DFT results

Hf2TaNi2Si3 (space group Cm), -2.4% biaxial strain in the (001) plane; DFT (PBE); calculated E$_{gap}$ 0.00 eV
In5Sb4Bi (space group R3m), +2.4% biaxial strain in the (0001) plane; DFT (PBEsol); calculated E$_{gap}$ 0.00 eV
Ca2AlTaO6 (space group I4/m); HSE06@PBE; calculated E$_{gap}$ 5.99 eV
MnZnO$_2$ (manganese zinc oxide) (space group Pmc2$_1$, #26), under biaxial strain of -3% in the (001) plane, other dimensions fixed; optB88-vdW; calculated E$_{gap}$ 0.00 eV
Ba$_3$WS$_6$ (barium tungsten sulfide) (space group Fm-3m, #225), at 4.5 GPa; r2SCAN meta-GGA; calculated E$_{gap}$ 0.23 eV
rhombohedral chromium trichloride, under uniaxial strain of -2.25% in the [11-20] direction, other dimensions fixed; rVV10; calculated E$_{gap}$ 1.69 eV [experimental value: unstrained CrCl3 (R-3): optical gap 1.76 eV (single crystal, low-temperature absorbance)]
La$_2$TiBiO$_6$ (lanthanum titanium bismuth oxide) (space group P4/mmm, #123); DFT (PBE); calculated E$_{gap}$ 0.00 eV
GeSi$_6$C$_7$ (space group I-4m2, #119), under biaxial strain of -3% in the (100) plane, other dimensions fixed; GFN1-xTB (tight binding); calculated E$_{gap}$ 1.87 eV
Ru-Ni-Al compound RuNiAl$_2$ (space group P4/mmm, #123), uniaxially strained by -1% along [100]; DFT (PBE); calculated E$_{gap}$ 0.00 eV
SiO$_2$ (silicon dioxide) (space group C2, #5), at 2.5 GPa; HSE06@PBE; calculated E$_{gap}$ 7.62 eV [experimental value: SiO2 (phase not stated) at ambient pressure: band gap 9.0 eV (indirect)]
MgPbO2 (space group P4mm); DFT-LDA; calculated E$_{gap}$ 1.75 eV
SnGe$_2$ (tin germanide) (space group C2/m, #12); PBE+D3; calculated E$_{gap}$ 0.00 eV
Sb$_4$N$_3$F$_3$ (space group C2/m, #12); DFT (PBE); calculated E$_{gap}$ 0.20 eV
Gd-Ru compound GdRu$_2$ (space group Fd-3m, #227), under biaxial strain of +2.4% in the (001) plane, other dimensions fixed; DFT-LDA; calculated E$_{gap}$ 0.00 eV
Al$_2$AsP (space group R3m, #160); HSE06@PBE; calculated E$_{gap}$ 2.05 eV
rock-salt NaCl (space group Fm-3m), at 3 GPa; GW (G₀W₀@PBE); calculated E$_{gap}$ 8.51 eV [experimental value: NaCl (Fm-3m) at ambient pressure: band gap 8.97 eV]
β-SbO2 (space group C2/c), +3% uniaxial strain along [100]; SCAN; calculated E$_{gap}$ 2.55 eV [experimental value: unstrained SbO2 (phase not stated): optical gap 2.95 eV (UV spectroscopy)]
MoCoSi (molybdenum cobalt silicide) (space group Amm2, #38); WC; calculated E$_{gap}$ 0.00 eV
W$_2$Mo$_2$Se$_5$Te$_3$ (space group P3m1, #156), shear strain of +3.6% between the [11-20] and [1-100] directions; GLLB-SC; calculated E$_{gap}$ 0.45 eV
GeHf$_3$O$_8$ (space group C2, #5); HSE06 hybrid DFT; calculated E$_{gap}$ 6.01 eV
Ge4SSe3 (space group Pm), -1% uniaxial strain along [100]; DFT-LDA; calculated E$_{gap}$ 0.86 eV [experimental value: GeS0.25Se0.75 (alloy, Pnma): band gap 1.27 eV (nanostructure, diffuse reflectance)]
Nb-Ta compound NbTa (space group P4/mmm, #123), in the HfTa lattice; DFT (PBEsol); calculated E$_{gap}$ 0.00 eV
Cu$_2$GaAlO$_4$ (copper gallium aluminum oxide) (space group P-3m1, #164), (10-10) in-plane biaxial strain of +3.6%; optB86b-vdW; calculated E$_{gap}$ 1.05 eV [experimental value: unstrained CuAl0.5Ga0.5O2 (alloy, R-3m): band gap 2.84 eV (optical absorption)]
In$_5$P$_3$Sb$_2$ (space group Cm, #8), under biaxial strain of +3.6% in the (001) plane, other dimensions fixed; DFT (PBE); calculated E$_{gap}$ 0.00 eV
SiSe2 (space group P3221); HSE06 hybrid DFT; calculated E$_{gap}$ 2.34 eV [experimental value: SiSe2 (phase not stated): band gap 2.4 eV]
Mg2LaTaO6 (space group R-3); HSE06@PBE; calculated E$_{gap}$ 6.19 eV
NbAs2 (space group C2/m), +3% shear strain between [010] and [100]; vdW-DF-C09; calculated E$_{gap}$ 0.00 eV [experimental value: unstrained NbAs2 (C2/m): band gap 0 eV (a metal, no gap)]
cubic CsGeBr3 (space group Pm-3m); r2SCAN meta-GGA; calculated E$_{gap}$ 0.69 eV
anosovite-type tritantalum pentanitride, (001) in-plane biaxial strain of -2%; HSE06@PBE; calculated E$_{gap}$ 2.27 eV
ZB indium(III) phosphide; GW (G₀W₀@PBE); calculated E$_{gap}$ 0.94 eV [experimental value: band gap 1.34 eV (zincblende, 300 K, direct)]
Hf$_2$ZrSnO$_8$ (hafnium zirconium tin oxide) (space group P1, #1), under uniaxial strain of +2.4% in the [001] direction, other dimensions fixed; HSE06@PBE; calculated E$_{gap}$ 5.22 eV
NaAg2Br2I (space group P3m1), +3% biaxial strain in the (11-20) plane; HSE06@PBE; calculated E$_{gap}$ 2.31 eV